* Mo-Pt compound MoPt3 [Pmmn]: DFT (r2SCAN) unit-cell edge length a 4.568 angstrom, unit cell dimension b 5.481 angstrom, c-axis length 4.855 angstrom, crystal density 18.61 g/cm^3, average nearest-neighbour interatomic distance 2.730 angstrom, min. NN distance for Pt 2.728 angstrom
* CaFeSi2O6 [C2/c], spins ferromagnetic: DFT (r2SCAN) (remark: doubtful: the run may have ended in a false, metastable or unconverged electronic or spin state) unit-cell edge length a 9.941 angstrom, unit cell dimension b 8.874 angstrom, c-axis length 5.202 angstrom, crystal density 3.699 g/cm^3, β (conventional cell) 103.9 °; vs experiment: CaFeSi2O6 (C2/c): a = 9.843, b = 9.007, c = 5.24 Å (1.4 K, powder neutron diffraction, on the paper's own axes); CaFeSi2O6 (hedenbergite, C2/c): density = 3.54 g/cm³